Within HSE06+D3, InSH (Pm) (-1% uniaxial strain along [001]) is found to have a length of lattice vector a of 3.868 Å, a b of 10.48 Å, a cell parameter along the c axis of 3.831 Å, a mass density of 3.638 g/cm3, a mean NN distance of 1.922 Å and a d$_{min}$(S–first shell) of 2.510 Å.
Within r²SCAN, TiIr (Pm-3m) is found to have a length of lattice vector a of 3.107 Å, a mass density of 13.29 g/cm3, a mean NN distance of 2.691 Å, a d$_{min}$(Ir–first shell) of 2.691 Å and a d$_{max}$ from Ir to its first coordination shell of 2.691 Å.
As measured, K3Bi (Na3As type, P63/mmc) at ambient pressure has a = 6.18, c = 10.93 Å. As measured, K3Bi (hexagonal, P63/mmc) at ambient pressure has a density of 2.98 g/cm³ (calculated (X-ray) density). Within GGA-PBEsol, hexagonal tripotassium bismuthide (P6$_3$/mmc) (at 2 GPa) is found to have a length of lattice vector a of 5.875 Å, a cell parameter along the c axis of 10.37 Å, a mass density of 3.497 g/cm3, a mean NN distance of 3.422 Å, a d$_{min}$(Bi–first shell) of 3.392 Å and a d$_{max}$ from Bi to its first coordination shell of 3.806 Å.
Cu$_3$Pd$_4$Ge (I4/mmm) (-1.2% biaxial strain in the (001) plane) was studied in r²SCAN, where its length of lattice vector a equals 4.271 Å, its cell parameter along the c axis equals 11.78 Å, its mass density equals 10.64 g/cm3, its mean NN distance equals 2.584 Å, its d$_{min}$(Ge–first shell) equals 2.582 Å and its d$_{max}$ from Ge to its first coordination shell equals 3.020 Å.
TiHf$_2$Se$_6$ (C2/m) (+0.5% uniaxial strain along [010]) was studied in HSE06+D3, where its length of lattice vector a equals 14.06 Å, its b equals 3.694 Å, its cell parameter along the c axis equals 8.941 Å, its mass density equals 6.604 g/cm3, its mean NN distance equals 2.598 Å and its d$_{min}$(Se–first shell) equals 2.554 Å.
As measured, C12H6Se6 (C2/c) has a = 24.64, b = 11.077, c = 5.64 Å (single crystal, 295.02 K, single-crystal X-ray diffraction, on the paper's own axes). Within r2SCAN+D3(BJ), C$_{12}$H$_6$Se$_6$ (C2/c) (at 8 GPa) is found to have a length of lattice vector a of 21.39 Å, a b of 9.035 Å, a cell parameter along the c axis of 5.664 Å, a mass density of 3.785 g/cm3, a mean NN distance of 1.350 Å and a d$_{min}$(Se–first shell) of 1.837 Å.
Zn$_7$CdS$_6$Se$_2$ (P3m1) was studied in r²SCAN, where its length of lattice vector a equals 3.892 Å, its cell parameter along the c axis equals 25.64 Å, its mass density equals 4.545 g/cm3 and its mean NN distance equals 2.357 Å.
Within r²SCAN, Cu$_2$Pd$_4$YSi (R$\bar{3}$m) is found to have a length of lattice vector a of 4.377 Å, a cell parameter along the c axis of 22.01 Å, a mass density of 9.133 g/cm3, a mean NN distance of 2.524 Å, a d$_{min}$(Si–first shell) of 2.322 Å and a d$_{max}$ from Si to its first coordination shell of 2.627 Å.
Experiment gives V2Y2O7 (Fd-3m) at ambient pressure a = 10.014 Å (X-ray diffraction). Within r²SCAN, V$_2$Y$_2$O$_7$ (Fd$\bar{3}$m) (at 6 GPa) is found to have a length of lattice vector a of 9.912 Å, a mass density of 5.343 g/cm3, a mean NN distance of 1.977 Å, a d$_{min}$(Y–first shell) of 2.146 Å, a d$_{max}$ from Y to its first coordination shell of 2.146 Å and a ΔV/V of -2.653 %.
CaIrO$_3$ (calcium iridate) (P6$_3$22) was studied in r²SCAN, where its length of lattice vector a equals 5.481 Å, its cell parameter along the c axis equals 5.192 Å, its mass density equals 6.892 g/cm3, its mean NN distance equals 2.092 Å, its d$_{min}$(Ir–first shell) equals 2.023 Å and its d$_{max}$ from Ir to its first coordination shell equals 2.023 Å.
Co$_3$Fe (Pmmn) (at 7.5 GPa) was studied in GGA-PBEsol, where its length of lattice vector a equals 3.902 Å, its b equals 4.831 Å, its cell parameter along the c axis equals 8.418 Å, its mass density equals 9.739 g/cm3, its mean NN distance equals 2.395 Å and its d$_{min}$(Co–first shell) equals 2.394 Å.
Within r²SCAN, NbRu3O8 (C2/m) (-1% biaxial strain in the (001) plane) is found to have a length of lattice vector a of 9.119 Å, a b of 6.059 Å, a cell parameter along the c axis of 4.687 Å, a mass density of 6.723 g/cm3, a mean NN distance of 1.965 Å and a d$_{min}$(Nb–first shell) of 1.982 Å.
Measurements on C12H14N4O6Zn (P-1) find b = 6.469, c = 12.343 Å (single crystal, 273 K, single-crystal X-ray diffraction, on the paper's own axes). C$_{12}$H$_{14}$N$_4$O$_6$Zn (P$\bar{1}$) (at 0.5 GPa) was studied in r2SCAN+D3(BJ), where its length of lattice vector a equals 5.002 Å, its b equals 6.261 Å, its cell parameter along the c axis equals 12.06 Å, its mass density equals 1.872 g/cm3, its mean NN distance equals 1.177 Å and its d$_{min}$(Zn–first shell) equals 2.097 Å.
When PdSe2 (distorted pyrite-type orthorhombic, Pbca) is measured, the density is 6.77 g/cm³. 1T-palladium diselenide was studied in r²SCAN, where its length of lattice vector a equals 3.758 Å, its cell parameter along the c axis equals 5.032 Å, its mass density equals 7.133 g/cm3, its mean NN distance equals 2.527 Å, its d$_{min}$(Pd–first shell) equals 2.527 Å and its d$_{max}$ from Pd to its first coordination shell equals 2.527 Å.
Al$_2$B$_6$N$_5$P$_3$ (P3m1) was studied in r²SCAN, where its length of lattice vector a equals 2.953 Å, its cell parameter along the c axis equals 19.71 Å, its mass density equals 3.144 g/cm3, its mean NN distance equals 1.709 Å, its d$_{min}$(B–first shell) equals 1.555 Å and its d$_{max}$ from B to its first coordination shell equals 1.966 Å.
Within HSE, Sn3Ge4Si3 (Imm2) (+0.75% biaxial strain in the (001) plane) is found to have a length of lattice vector a of 4.184 Å, a b of 4.184 Å, a cell parameter along the c axis of 29.22 Å, a mass density of 4.745 g/cm3, a mean NN distance of 2.535 Å and a d$_{min}$(Si–first shell) of 2.471 Å.
Within r²SCAN, Mo$_2$ZrSi$_3$C$_6$ (P3m1) is found to have a length of lattice vector a of 3.189 Å, a cell parameter along the c axis of 16.45 Å, a mass density of 5.038 g/cm3 and a mean NN distance of 1.945 Å.
Within r2SCAN+rVV10, TlCrO2Cl2 (Pmm2) (spins alternating (001) planes) is found to have a length of lattice vector a of 3.392 Å, a b of 3.951 Å, a cell parameter along the c axis of 8.124 Å, a mass density of 5.479 g/cm3 and a mean NN distance of 2.197 Å.
Within GGA-PBEsol, Cu$_4$Ni$_3$Ru (Cmm2) is found to have a length of lattice vector a of 5.045 Å, a b of 7.059 Å, a cell parameter along the c axis of 5.067 Å, a mass density of 9.779 g/cm3, a mean NN distance of 2.470 Å and a d$_{min}$(Ru–first shell) of 2.453 Å.
InBr2I (P63/mmc) was studied in HSE (remark: doubtful: two programs disagree under PBEsol), where its length of lattice vector a equals 5.280 Å and its cell parameter along the c axis equals 16.63 Å.
Pt$_2$CoTi$_3$Si$_3$ (P3m1) (+1% biaxial strain in the (0001) plane) was studied in r²SCAN, where its length of lattice vector a equals 4.037 Å, its cell parameter along the c axis equals 10.49 Å, its mass density equals 7.591 g/cm3, its mean NN distance equals 2.470 Å, its d$_{min}$(Co–first shell) equals 2.411 Å and its d$_{max}$ from Co to its first coordination shell equals 2.691 Å.
Within r²SCAN, Co$_5$Fe$_4$ (I4/mmm) is found to have a length of lattice vector a of 8.499 Å, a cell parameter along the c axis of 2.829 Å, a mass density of 8.419 g/cm3 and a mean NN distance of 2.443 Å.
Within r2SCAN+D3(BJ), Sc$_2$Sb$_2$Se$_3$Te$_3$ (Pm) is found to have a length of lattice vector a of 7.010 Å, a b of 4.047 Å, a cell parameter along the c axis of 10.28 Å, a mass density of 5.594 g/cm3, a mean NN distance of 2.745 Å and a cell angle beta (conventional cell) of 104.0 °.
Within r²SCAN, FeWB$_2$ (Pnma) (-1% uniaxial strain along [001]) is found to have a length of lattice vector a of 5.223 Å, a b of 3.201 Å, a cell parameter along the c axis of 8.701 Å, a mass density of 11.93 g/cm3, a mean NN distance of 1.969 Å and a d$_{min}$(Fe–first shell) of 2.010 Å.